First-principles data

r²SCAN run on trigonal ZnMg5O6 (space group P-3m1), 20 GPa finished: a-axis length = 2.885 Å, unit-cell edge length c = 14.13 Å, calculated density = 4.613 g/cm³, ⟨d_NN⟩ = 2.034 Å, shortest center-to-vertex distance in the O coordination polyhedron = 2.021 Å, longest O–X distance (X = first-shell neighbor) = 2.074 Å
r²SCAN run on rhombohedral AlGa2In2As5 (space group R3m) finished: a-axis length = 4.133 Å, unit-cell edge length c = 50.75 Å, calculated density = 5.113 g/cm³, ⟨d_NN⟩ = 2.488 Å
r²SCAN run on cubic ordered Hf0.5Zr0.5Ta2 (space group F-43m) finished: a-axis length = 7.830 Å, calculated density = 13.74 g/cm³, ⟨d_NN⟩ = 2.927 Å
r²SCAN run on tetragonal Ir2BaBP (space group I4mm) finished: a-axis length = 3.941 Å, unit-cell edge length c = 12.06 Å, calculated density = 9.993 g/cm³, ⟨d_NN⟩ = 2.414 Å
r²SCAN run on wurtzite GaP (space group P63mc), +1.6% uniaxial strain along [11-20] finished: a-axis length = 3.842 Å, unit-cell edge length c = 6.322 Å, calculated density = 4.096 g/cm³, ⟨d_NN⟩ = 2.358 Å, shortest center-to-vertex distance in the P coordination polyhedron = 2.358 Å, longest P–X distance (X = first-shell neighbor) = 2.370 Å; vs experiment: GaP (P63mc): a = 3.839, c = 6.34 Å (nanostructure, powder X-ray diffraction); unstrained GaP (zincblende, F-43m): density = 4.13 g/cm³ (300 K)
r²SCAN run on CaMg3Au4 (space group P4/mmm) finished: a-axis length = 4.728 Å, unit-cell edge length c = 6.835 Å, calculated density = 9.792 g/cm³, ⟨d_NN⟩ = 2.874 Å
r²SCAN run on MgZn2Se3 (space group I-4m2), -2% biaxial strain in the (001) plane finished: a-axis length = 3.984 Å, unit-cell edge length c = 17.73 Å, calculated density = 4.627 g/cm³, ⟨d_NN⟩ = 2.466 Å, shortest center-to-vertex distance in the Mg coordination polyhedron = 2.540 Å, longest Mg–X distance (X = first-shell neighbor) = 2.540 Å
r²SCAN run on monoclinic TaVGe4 (space group C2/m), 20 GPa finished: a-axis length = 8.688 Å, lattice parameter b = 3.201 Å, unit-cell edge length c = 6.412 Å, calculated density = 10.46 g/cm³, ⟨d_NN⟩ = 2.596 Å, shortest center-to-vertex distance in the Ge coordination polyhedron = 2.583 Å
r²SCAN run on monoclinic Sn2Mg2Se3Te (space group Cm), under biaxial strain of -1% in the (100) plane finished: a-axis length = 13.83 Å, lattice parameter b = 4.096 Å, unit-cell edge length c = 7.316 Å, calculated density = 5.293 g/cm³, ⟨d_NN⟩ = 2.805 Å, shortest center-to-vertex distance in the Sn coordination polyhedron = 2.902 Å
r²SCAN run on In3Al2Sb2As3 (space group R3m), -1% uniaxial strain along [1-100] finished: a-axis length = 4.303 Å, unit-cell edge length c = 53.24 Å, calculated density = 5.023 g/cm³, ⟨d_NN⟩ = 2.590 Å, shortest center-to-vertex distance in the Sb coordination polyhedron = 2.648 Å, longest Sb–X distance (X = first-shell neighbor) = 2.833 Å
r²SCAN run on wurtzite ZnSe, uniaxial strain ∥ [1-100]: +3% finished: a-axis length = 4.078 Å, unit-cell edge length c = 6.534 Å, calculated density = 5.202 g/cm³, ⟨d_NN⟩ = 2.460 Å, shortest center-to-vertex distance in the Se coordination polyhedron = 2.460 Å, longest Se–X distance (X = first-shell neighbor) = 2.482 Å; vs experiment: unstrained ZnSe (wurtzite, P63mc): a = 3.98, c = 6.53 Å, density = 5.26 g/cm³ (300 K)
HSE06 run on tetragonal KN3 (space group P4/mmm) finished: a-axis length = 3.617 Å, unit-cell edge length c = 5.461 Å, calculated density = 1.886 g/cm³, ⟨d_NN⟩ = 1.629 Å; vs experiment: KN3 (I4/mcm): density = 2.04 g/cm³ (293 K)
r²SCAN run on tetragonal Ni2ZrSi2 (space group I4/mmm), 10 GPa finished: a-axis length = 3.682 Å, unit-cell edge length c = 9.526 Å, calculated density = 6.811 g/cm³, ⟨d_NN⟩ = 2.345 Å, average nearest-neighbor distance at the 16-coordinate Zr site = 2.926 Å; vs experiment: Ni2ZrSi2 (I4/mmm) at ambient pressure: a = 3.75, c = 9.68 Å (diffraction)
r²SCAN run on trigonal Zn5MgSe4Te2 (space group P31m) finished: a-axis length = 7.172 Å, unit-cell edge length c = 6.804 Å, calculated density = 5.053 g/cm³, ⟨d_NN⟩ = 2.497 Å
HSE06 run on cubic ordered Sr0.75Ca0.25O (space group Pm-3m) finished: a-axis length = 5.077 Å, calculated density = 4.656 g/cm³, ⟨d_NN⟩ = 2.539 Å, mean bond length at the O site for 6-fold coordination = 2.539 Å
r2SCAN+D3(BJ) run on TaNb3Se2 (space group P4mm) finished: a-axis length = 3.379 Å, unit-cell edge length c = 9.818 Å, calculated density = 9.150 g/cm³, ⟨d_NN⟩ = 2.708 Å, shortest center-to-vertex distance in the Se coordination polyhedron = 2.651 Å, longest Se–X distance (X = first-shell neighbor) = 2.822 Å
r²SCAN run on rhombohedral ordered Mg0.5Cd0.5O (space group R-3m), under biaxial strain of +2.4% in the (0001) plane finished: a-axis length = 3.216 Å, unit-cell edge length c = 15.50 Å, calculated density = 6.056 g/cm³, ⟨d_NN⟩ = 2.219 Å, shortest center-to-vertex distance in the Cd coordination polyhedron = 2.359 Å, longest Cd–X distance (X = first-shell neighbor) = 2.359 Å
HSE06 run on tetragonal InMgI2Cl (space group P4/mmm) finished: a-axis length = 5.890 Å, unit-cell edge length c = 4.800 Å, calculated density = 4.272 g/cm³, ⟨d_NN⟩ = 2.898 Å, mean bond length at the I site for 2-fold coordination = 2.945 Å
HSE06 run on monoclinic TlSbF4 (space group C2) finished: a-axis length = 7.867 Å, lattice parameter b = 5.241 Å, unit-cell edge length c = 6.599 Å, calculated density = 5.100 g/cm³, ⟨d_NN⟩ = 2.111 Å, conventional unit-cell parameter β = 105.7 °
r²SCAN run on monoclinic PbGe5 (space group Cm) finished: a-axis length = 7.209 Å, lattice parameter b = 4.162 Å, unit-cell edge length c = 10.30 Å, calculated density = 6.130 g/cm³, ⟨d_NN⟩ = 2.501 Å, mean bond length at the Pb site for 4-fold coordination = 2.665 Å
r²SCAN run on rhombohedral ordered Si0.25Ge0.75 (space group R3m), under biaxial strain of -1.5% in the (0001) plane finished: a-axis length = 3.907 Å, unit-cell edge length c = 39.06 Å, calculated density = 4.747 g/cm³, ⟨d_NN⟩ = 2.401 Å, shortest center-to-vertex distance in the Ge coordination polyhedron = 2.393 Å, longest Ge–X distance (X = first-shell neighbor) = 2.454 Å
r²SCAN run on KNa4CuO2Se (space group P4/mmm) finished: a-axis length = 4.623 Å, unit-cell edge length c = 8.712 Å, calculated density = 2.726 g/cm³, ⟨d_NN⟩ = 2.275 Å, shortest center-to-vertex distance in the Cu coordination polyhedron = 1.781 Å, longest Cu–X distance (X = first-shell neighbor) = 1.781 Å
r²SCAN run on In2Ga2AsSb3 (space group Pmm2), -1% biaxial strain in the (100) plane finished: a-axis length = 4.424 Å, lattice parameter b = 4.372 Å, unit-cell edge length c = 12.38 Å, calculated density = 5.612 g/cm³, ⟨d_NN⟩ = 2.644 Å, shortest center-to-vertex distance in the Ga coordination polyhedron = 2.555 Å
r²SCAN run on TiPtSi (space group F-43m) finished: a-axis length = 5.868 Å, calculated density = 8.911 g/cm³, ⟨d_NN⟩ = 2.541 Å, smallest separation between any platinum atom and another atom = 2.541 Å